{"formula": "Ru2FeAl", "sg": "Fm-3m", "xc": "r²SCAN", "modulus of rigidity [GPa]": 130, "Young's modulus E [GPa]": 329}
{"formula": "Mg3Mo2O8F2", "sg": "R-3m", "xc": "r²SCAN+rVV10", "modulus of rigidity [GPa]": 16.4, "Young's modulus E [GPa]": 42.1}
{"formula": "cubic perovskite SrVO3", "xc": "r²SCAN", "modulus of rigidity [GPa]": 114, "Young's modulus E [GPa]": 288, "experiment": "shear modulus = 90 GPa, Young's modulus = 224 GPa"}
{"formula": "TaMoO4", "sg": "Cmmm", "xc": "r²SCAN", "modulus of rigidity [GPa]": 81, "Young's modulus E [GPa]": 219}
{"formula": "ReFe16Al34", "sg": "I4/m", "xc": "r²SCAN", "modulus of rigidity [GPa]": 112, "Young's modulus E [GPa]": 260}
{"formula": "YScPa2O8", "sg": "P4/mmm", "xc": "r²SCAN", "modulus of rigidity [GPa]": 88, "Young's modulus E [GPa]": 232}
{"formula": "AlRuO4", "sg": "I41md", "xc": "r²SCAN+U", "modulus of rigidity [GPa]": 118, "Young's modulus E [GPa]": 303}
{"formula": "Fe2O3 (diiron trioxide)", "sg": "C2/c", "xc": "r²SCAN+U", "modulus of rigidity [GPa]": 68, "Young's modulus E [GPa]": 180, "experiment": "Fe2O3 (R-3c): Young's modulus = 228 GPa (298 K); Fe2O3 (hematite, R-3c): shear modulus = 91 GPa (298 K, isotropic average)"}
{"formula": "Fe4SiAs3", "sg": "P63/mmc", "xc": "r²SCAN", "modulus of rigidity [GPa]": 72, "Young's modulus E [GPa]": 178}
{"formula": "Hg2SnGeAs4", "sg": "I-4", "xc": "r²SCAN+rVV10", "modulus of rigidity [GPa]": 28, "Young's modulus E [GPa]": 72}
{"formula": "FePd2Al3", "sg": "P-3m1", "xc": "r²SCAN", "modulus of rigidity [GPa]": 74, "Young's modulus E [GPa]": 191}
{"formula": "FeO2", "sg": "P42/mnm", "xc": "r²SCAN", "modulus of rigidity [GPa]": 66, "Young's modulus E [GPa]": 171}
{"formula": "CoPd5Ge3", "sg": "Amm2", "xc": "r²SCAN", "modulus of rigidity [GPa]": 40, "Young's modulus E [GPa]": 111}
{"formula": "CdCoMn2Ti2O8", "sg": "Imm2", "xc": "r²SCAN+U", "modulus of rigidity [GPa]": 50, "Young's modulus E [GPa]": 134}
{"formula": "Cr3Ni3C", "sg": "Fd-3m", "xc": "r²SCAN", "modulus of rigidity [GPa]": 97, "Young's modulus E [GPa]": 244}
{"formula": "NdNiSb", "sg": "F-43m", "xc": "r²SCAN", "modulus of rigidity [GPa]": 49, "Young's modulus E [GPa]": 125}
{"formula": "WSiB", "sg": "P63mc", "xc": "r²SCAN", "modulus of rigidity [GPa]": 165.6, "Young's modulus E [GPa]": 406}
{"formula": "Re(NH3)2O(OH)2·2H2O", "sg": "C2/m", "xc": "r²SCAN+rVV10", "modulus of rigidity [GPa]": 16, "Young's modulus E [GPa]": 43}
{"formula": "pyrite-type cobalt ditelluride", "xc": "r²SCAN", "modulus of rigidity [GPa]": 50, "Young's modulus E [GPa]": 121}
{"formula": "Ba3Mn4Hg2As4", "sg": "I4/mmm", "xc": "r²SCAN", "modulus of rigidity [GPa]": 21, "Young's modulus E [GPa]": 54}
{"formula": "Zr3N", "sg": "Im-3", "xc": "r²SCAN", "modulus of rigidity [GPa]": 38, "Young's modulus E [GPa]": 104}
{"formula": "Sc2FeNi4AlB2", "sg": "P4/mbm", "xc": "r²SCAN", "modulus of rigidity [GPa]": 82, "Young's modulus E [GPa]": 213}
{"formula": "CaMg3Cd2Bi2Sb2", "sg": "P2/m", "xc": "r²SCAN", "modulus of rigidity [GPa]": 20, "Young's modulus E [GPa]": 52}
{"formula": "K2NiAlO4", "sg": "I-4", "xc": "r²SCAN+U", "modulus of rigidity [GPa]": 31, "Young's modulus E [GPa]": 80}